Computed values

Compound; Space group; Theory; Remark; Result; lab value
tetragonal Nb1 Pd12 Y3; P4/mmm; r2SCAN; metallic, and in good metals electrons carry most of the heat; "bulk-to-shear modulus ratio 2.13; P-wave velocity VP 4.92 km/s; vt 2.64 km/s; average speed of sound 2.95 km/s; Debye temperature θD 344 K; κ_min 0.87 W/(m·K)"; -
orthorhombic In1 Ir2 Y2; Immm; r2SCAN; -; "average atomic basin volume of yttrium from Bader analysis 15.3 Å^3; average atomic basin volume of iridium from Bader analysis 27.6 Å^3; average atomic basin volume of indium from Bader analysis 21.6 Å^3"; -
orthorhombic Rb3 S2 Ta1 Te2; Fmm2; r2SCAN; -; r2SCAN gap without SOC 2.08 eV; -
orthorhombic Cu1 S1 Te2 Tl1 Zr1; Cmcm; HSE06; -; "theoretical Eg (direct) 0.31 eV; theoretical band gap including spin-orbit coupling 0.22 eV; theoretical lowest direct energy gap with spin–orbit effects 0.22 eV"; -
Sr2MnSnO6; P4/mmm; r2SCAN+U; -; "effective hole mass parallel to the ab plane 2.4 m₀; m*h,∥c 1.1 m₀"; -
monoclinic Nb1 Ti4 Zn1; C2/m; r2SCAN; -; elastic stiffness C46 1.2 GPa; -
cubic Ir2 Zn1 Zr1; Fm-3m; r2SCAN; metallic, and in good metals electrons carry most of the heat; "carrier thermal conductivity LσT at 300 K calculated with PBEsol 59 W/(m·K); bulk-to-shear modulus ratio 2.52; P-wave velocity VP 4.85 km/s; vt 2.47 km/s; average speed of sound 2.77 km/s; Debye temperature θD 329 K; κ_min 0.87 W/(m·K)"; -
tetragonal Ag1 Ti2 Zr1; P4/mmm; r2SCAN; -; ΔHf 0.1 eV atom⁻¹; -
cubic diiridium phosphide; Fm-3m; r2SCAN; -; "G 103 GPa; modulus of elasticity 278 GPa; Poisson's ratio 0.35; theoretical density 16.2 g/cc; incompressibility K 303 GPa; universal elastic anisotropy index 3.7"; density 16.163 g/cm³ (x-ray), bulk modulus 306 GPa (cubic anti-fluorite (CaF2-type), 300 K, synchrotron powder XRD in diamond anvil cell)
cubic quadruple perovskite CaMn7O12; -; r2SCAN+U; -; "Mn–O nearest-neighbor distance 1.93 Å; Ca–O nearest-neighbor distance 2.64 Å"; -
orthorhombic Ga1 Sb3 Sr3; Cmce; r2SCAN+rVV10; -; "Ga–Sb nearest-neighbor distance 2.68 Å; Sr–Ga nearest-neighbor distance 3.22 Å; Sr–Sb nearest-neighbor distance 3.35 Å"; -
tetragonal Br5 Hg2 Pa1; I4/mmm; r2SCAN+rVV10; -; density of states at the Fermi energy including spin-orbit interaction 0.63 per eV per atom; -